formula	symmetry	case	measured	method	remark	result
AlBP2	P-3m1	-	-	r2SCAN+rVV10	-	DOS within ~0.2 eV of EF 0.256 states/eV per atom
Sc2InGaN4	Pmm2	(001) in-plane biaxial strain of +1%	-	GGA-PBE	-	atomic volume 11.7 Å³ per atom
CuFeMn2O6	R3	-	-	SevenNet-l3i5 (machine-learned potential)	-	frequency of the lowest Γ-point optical mode (negative values denote imaginary frequencies) 124.8 cm⁻¹
Al2SeS	P3m1	P3m1 order with 33% unlike pairs	-	PBE+D3(BJ)	-	atomic volume 23.0 Å³ per atom
InGaS2	R3m	-	-	GW (G0W0@PBE)	-	calculated energy gap 1.87 eV
Li2Fe3NbO8	Cc	-	-	PBE+U	-	atomic volume 10.8 Å³ per atom
double perovskite K2AgSbCl6	-	-	-	GLLB-SC	-	calculated energy gap 2.30 eV
In3Al5N8	P3m1	+1.5% shear strain between [1-100] and [0001]	-	PBE0@PBE	-	calculated energy gap 2.12 eV
ZnMnTe2	C2/m	-	ZnMnTe2 (alloy, F-43m): optical gap = 2.0 eV (UV-vis-NIR absorption edge)	GGA-PBE	-	calculated energy gap 0.00 eV
yttrium orthoaluminate (YAlO3)	R-3c	-	-	GW (G0W0@PBE)	-	calculated minimum vertical band gap 7.085 eV
Al2NP	P-4m2	-	-	DFT-LDA	-	frequency of the lowest Γ-point optical mode (negative values denote imaginary frequencies) 115.7 cm⁻¹
KO3Br	R3m	+0.8% uniaxial strain along [1-100]	-	GGA-PBE	-	strain energy Es 0.056 meV/atom; σ (uniaxial, tension positive) 0.227 GPa
HfZrN2	Amm2	-	-	r²SCAN	-	DOS within ~0.4 eV of EF 0.235 states/eV per atom
LaSrAlTiO6	F-43m	-	-	SevenNet-0 (machine-learned potential)	-	ΔEf -3.25 eV atom⁻¹
InY6Li	P-6m2	same cell size and shape as CaY6Li	-	PET-MAD-S 1.6 (machine-learned potential)	-	C44 12.16 GPa
Ru2NiSi6	I4/mmm	-	-	GGA-PBEsol	without LO-TO splitting	highest Γ-point phonon frequency 387 cm⁻¹